{"compound": "yttrium indium aluminum nitride (YInAlN3)", "space_group": "#99", "method": "MACE-MPA-0 (machine-learned potential)", "V/N [Å³ per atom]": 12.5}
{"compound": "GeCuPF", "space_group": "#123", "method": "PET-MAD-S 1.6 (machine-learned potential)", "V/N [Å³ per atom]": 14.9}
{"compound": "lanthanum aluminum hydride (LaAlH6)", "space_group": "#166", "system": "biaxial ε∥ = +1%, (0001) plane", "method": "DFT (PBE)", "V/N [Å³ per atom]": 9.9}
{"compound": "In5AlP4As2", "space_group": "#156", "system": "biaxial ε∥ = -1%, (0001) plane", "method": "DFT (PBEsol)", "V/N [Å³ per atom]": 25.0}
{"compound": "CdSn2GeO4", "space_group": "Cm", "system": "at 4.5 GPa", "method": "rev-vdW-DF2", "V/N [Å³ per atom]": 14.7}
{"compound": "AgGaSeTe", "space_group": "#8", "method": "DFT-LDA", "V/N [Å³ per atom]": 21.9}
{"compound": "ordered Sr5Ge1.5Si1.5", "space_group": "#22", "system": "biaxial ε∥ = +3%, (100) plane", "method": "DFT (PBEsol)", "V/N [Å³ per atom]": 32.9}
{"compound": "Cs2Pb2Cl3Br3", "space_group": "#115", "method": "PET-OMat-S (machine-learned potential)", "V/N [Å³ per atom]": 40.6}
{"compound": "Al4As3PO16", "space_group": "#82", "system": "uniaxial strain ∥ [001]: +3%", "method": "DFT (PBE)", "V/N [Å³ per atom]": 16.9}
{"compound": "intermetallic Ti4CoAl7", "space_group": "#47", "method": "PET-OMat-S (machine-learned potential)", "remark": "not the ground state", "V/N [Å³ per atom]": 15.4}
{"compound": "B5AlSb6", "space_group": "#156", "method": "optB88-vdW", "V/N [Å³ per atom]": 20.7}
{"compound": "intermetallic Ag3Cu3Sn2", "space_group": "#25", "system": "biaxial ε∥ = -1%, (001) plane", "method": "DFT (PBEsol)", "V/N [Å³ per atom]": 16.0}
{"compound": "cesium lanthanum chloride (CsLaCl4)", "space_group": "#166", "system": "pressure: 1.5 GPa", "method": "DFT (PBEsol)", "V/N [Å³ per atom]": 30.8}
{"compound": "rhodochrosite (MnCO3)", "space_group": "R-3c", "system": "-0.5% biaxial strain in the (10-10) plane", "method": "r2SCAN meta-GGA", "V/N [Å³ per atom]": 10.2, "measured": "unstrained MnCO3 (R-3c): volume 10.29 Å³/atom (295 K, diffraction)"}
{"compound": "ordered Sc0.5Al0.5N", "space_group": "#164", "method": "DFT (PBEsol)", "V/N [Å³ per atom]": 9.8}
{"compound": "Hf2Zr2WC5", "space_group": "R-3m", "method": "DFT (PBEsol)", "V/N [Å³ per atom]": 11.9}
{"compound": "lead lanthanum vanadium oxide (Pb2LaVO6)", "space_group": "#25", "method": "DFT (PBE)", "V/N [Å³ per atom]": 17.6}
{"compound": "indium(II) selenide", "space_group": "#216", "method": "PBE+D3(BJ)", "V/N [Å³ per atom]": 34.4}
{"compound": "Zn3PBi", "space_group": "#25", "system": "biaxial ε∥ = +0.8%, (001) plane", "method": "MACE-MPA-0 (machine-learned potential)", "V/N [Å³ per atom]": 22.8}
{"compound": "h-boron nitride", "system": "biaxial ε∥ = -2%, (0001) plane", "method": "rev-vdW-DF2", "V/N [Å³ per atom]": 8.5, "measured": "unstrained BN (P63/mmc): volume 9.04 Å³/atom (diffraction)"}
{"compound": "ordered Si0.5Ge0.5", "space_group": "#160", "system": "biaxial ε∥ = +1.6%, (0001) plane", "method": "Tersoff (force field)", "V/N [Å³ per atom]": 21.8}
{"compound": "magnesium silicon arsenide", "space_group": "#33", "method": "PET-OMAD-S (machine-learned potential)", "V/N [Å³ per atom]": 23.5}
{"compound": "SiCl3", "space_group": "#12", "method": "r2SCAN+D3(BJ)", "V/N [Å³ per atom]": 28.3}
{"compound": "intermetallic RuCoCuAl", "space_group": "#216", "method": "DFT (PBE)", "V/N [Å³ per atom]": 12.6}
{"compound": "α-cristobalite SiO2", "space_group": "P43212", "method": "Tersoff (force field)", "V/N [Å³ per atom]": 15.3, "measured": "volume 14.36 Å³/atom (301 K, diffraction)"}
{"compound": "W3GeSi5", "space_group": "#8", "system": "biaxial ε∥ = +3.6%, (001) plane", "method": "PET-OMAD-S (machine-learned potential)", "V/N [Å³ per atom]": 14.4}
{"compound": "Ta3Ge2Si4", "space_group": "#5", "method": "r2SCAN meta-GGA", "V/N [Å³ per atom]": 15.0}
{"compound": "rutile tin(IV) oxide", "space_group": "#136", "system": "biaxial ε∥ = +2%, (001) plane", "method": "SevenNet-l3i5 (machine-learned potential)", "V/N [Å³ per atom]": 12.9, "measured": "unstrained SnO2 (P42/mnm): volume 11.91 Å³/atom (diffraction)"}
{"compound": "Zn7S4Se3", "space_group": "#160", "system": "biaxial ε∥ = +1.6%, (0001) plane", "method": "Stillinger-Weber (force field)", "V/N [Å³ per atom]": 21.5}
{"compound": "hafnium niobium nitride (Hf3Nb5N8)", "space_group": "#25", "method": "PET-OMat-S (machine-learned potential)", "V/N [Å³ per atom]": 11.2}
{"compound": "hcp elemental tin", "space_group": "#194", "method": "GFN1-xTB (tight binding)", "V/N [Å³ per atom]": 20.0, "measured": "Sn (I41/amd): volume 27.05 Å³/atom (diffraction)"}
{"compound": "phenacite-type trigermanium tetranitride", "system": "initial symmetry P63/m", "method": "DFT (PBEsol)", "V/N [Å³ per atom]": 12.4}